PBE+D3(BJ) run on trigonal Se (P3221), -1.2% biaxial strain in the (10-10) plane finished: length of lattice vector c = 5.070 angstrom, theoretical density = 5.420 g/cm^3, mean nearest-neighbor separation = 2.437 angstrom, smallest first-neighbour distance of selenium = 2.435 angstrom, distance from Se to its farthest first-shell neighbor = 2.441 angstrom, ε⊥ (normal to the (10-10) plane) = 1.662 %; vs measured: unstrained Se (α, blue, hexagonal, P3121): density 4.79 g/cm³ (293 K); unstrained Se (γ, A8, P3121): a = 4.366, c = 4.954 Å (298 K)
MACE-MPA-0 (machine-learned potential) run on AlOs2Mo (Fm-3m), on the lattice of MoFe2Al finished: lowest zone-center optical phonon frequency (negative if imaginary) = 222.5 cm⁻¹
PBE+D3(BJ) run on ordered GaSe0.5S0.5 (P-6m2), -2.4% uniaxial strain along [1-100], other dimensions held finished: directional harmonic mean hole mass ⟨1/mh*⟩⁻¹ = 0.305 mₑ, strain energy Es = 4.726 meV/atom, σ (uniaxial, tension positive) = -2.578 GPa
DFT (PBEsol) run on Ga3PAsSb (P3m1), -1.5% biaxial strain in the (0001) plane finished: a = 3.997 angstrom, length of lattice vector c = 10.04 angstrom, theoretical density = 5.224 g/cm^3, mean nearest-neighbor separation = 2.424 angstrom, smallest first-neighbour distance of gallium = 2.361 angstrom, distance from Ga to its farthest first-shell neighbor = 2.639 angstrom
DFT (r2SCAN) run on zirconia (ZrO2) (P42/nmc), at 6 GPa finished: volume per atom = 11 Å³ per atom; vs measured: ZrO2 (P42/nmc) at ambient pressure: volume 11.13 Å³/atom (diffraction)
DFT (PBEsol) run on lithium indium oxide (LiInO2) (I41/amd), -2.4% biaxial strain in the (001) plane finished: lowest zone-center optical phonon frequency (negative if imaginary) = 124.0 cm⁻¹, average ε∞ = 4.264, isotropically averaged refractive index n(λ → ∞) = 2.065, birefringence (ne − no) = 0.017
optB88-vdW run on rock-salt vanadium carbide finished: K0 = 304 GPa
PBE0@PBE run on LiMgN (Pnma) finished: calculated Eg^dir = 4.132 eV; vs measured: LiMgN (alloy, Fm-3m): band gap 3.3 eV
DFT (PBEsol) run on ordered Sn0.1Si0.4Ge0.5 (I-4) finished: directional harmonic mean hole mass ⟨1/mh*⟩⁻¹ = 0.120 mₑ
DFT (PBEsol) run on wurtzite magnesium selenide (P63mc) finished: calculated bandgap = 2.5 eV; vs measured: MgSe (zinc blende, F-43m): band gap 4.05 eV (300 K)
DFT (PBEsol) run on InAlAsBi (Pmm2), -2% biaxial strain in the (100) plane finished: distance from As to its farthest first-shell neighbor = 2.640 angstrom, ε⊥ (normal to the (100) plane) = 1.573 %
RPBE run on SnHfSr2O6 (I4/m) (remark: doubtful: it includes the strain energy of another functional's geometry) finished: ΔHf = -2.6 eV atom⁻¹
DFT (PBE) run on B2 CoFe (Pm-3m) finished: a = 2.842 angstrom, theoretical density = 8.300 g/cm^3, mean nearest-neighbor separation = 2.462 angstrom; vs measured: a = 2.855 Å (CsCl type (B2)), density 8.23 g/cm³ (wairauite, calculated from X-ray cell)
DFT (LDA) run on SnCdO2 (P4mm), on the lattice of SnZnO2 finished: calculated Eg^dir = 0.913 eV
DFT (PBE) run on Bi2YO4Cl (P4/mmm), +2.25% uniaxial strain along [001] finished: strain energy Es = 1.580 meV/atom, σ (uniaxial, tension positive) = 1.532 GPa
PET-OMat-S (machine-learned potential) run on Hf3ZrO8 (Pmm2), +1.6% biaxial strain in the (001) plane finished: strain energy Es = 9.918 meV/atom, mean in-plane stress σ∥ (positive = tensile) = 8.520 GPa